Calculated properties

Compound  Space group  Theory  Remark  Formation energy per atom [eV/atom]  experimental value
In₂CdSe₂S₂  C2  DFT-PBEsol  -  -0.6  -
Ga₂In₂AsP₃  Fmm2  DFT-PBEsol  -  -0.3  -
magnesium orthotellurate  R3̄  r²SCAN+rVV10  -  -2.4  -
romarchite (tin(II) oxide)  -  r²SCAN+D3(BJ)  doubtful: it includes the strain energy of another functional's geometry  -1.5  formation enthalpy -68.4 kcal/mol, or -1.48 eV/atom (single crystal, 298 K)
AlInN₂  Pna2₁  LAK  doubtful: it includes the strain energy of another functional's geometry  -0.9  -
Pd₂Pt₂Se₆TeS  P1  DFT (r2SCAN)  doubtful: it includes the strain energy of another functional's geometry  -0.3  -
MgGaInO₄  R3m  DFT (r2SCAN)  doubtful: it includes the strain energy of another functional's geometry  -2.3  -
CdZnSnGeO6  R3  SevenNet-0 (machine-learned potential)  -  -1.5  -
distrontium nitride  R3̄m  r²SCAN+D3(BJ)  doubtful: it includes the strain energy of another functional's geometry  -0.8  -
Si10GeCSn8  P1  DFT-PBE  -  0.2  -
SnCs₂Br₂I₄  I4/mmm  DFT-PBE  -  -1.1  -
Sc₂Ge₄InGaTe₁₀  P3m1  rVV10  -  -0.4  -
Sn₃C₂Ge  P3m1  DFT-PBEsol  -  0.7  -
PtLiAgH2  C2/c  DFT-PBE  -  -0.2  -
ceria (CeO2)  Fm-3m  MACE-MPA-0 (machine-learned potential)  -  -3.6  formation enthalpy -1089 kJ/mol (fluorite, 298 K)
V₂AsP  Amm2  LAK  doubtful: it includes the strain energy of another functional's geometry  -0.6  -
chalcopyrite copper indium disulfide  I4̄2d  DFT-PBE  -  -0.5  formation enthalpy -0.574 eV per atom (give or take 0.034, from 902 to 1,110 K, by Knudsen-cell mass spectrometry)
Al₃CoTaTi  Amm2  MACE-MPA-0 (machine-learned potential)  -  -0.3  -
RbCsGe₂Cl₆  Pm  DFT (r2SCAN)  -  -1.5  -
NbTaLi₂O₆  I4mm  DFT (r2SCAN)  doubtful: it includes the strain energy of another functional's geometry  -2.7  -
MoTaW₂  Ama2  DFT (r2SCAN)  -  0.1  -
In₂PtSr  Cmcm  DFT-PBE  -  -0.7  -
PtCuAl4  I422  PET-OMAD-S (machine-learned potential)  -  -0.4  -
W₂GaCuO₈  P2  r²SCAN+D3(BJ)  doubtful: it includes the strain energy of another functional's geometry  -2.0  -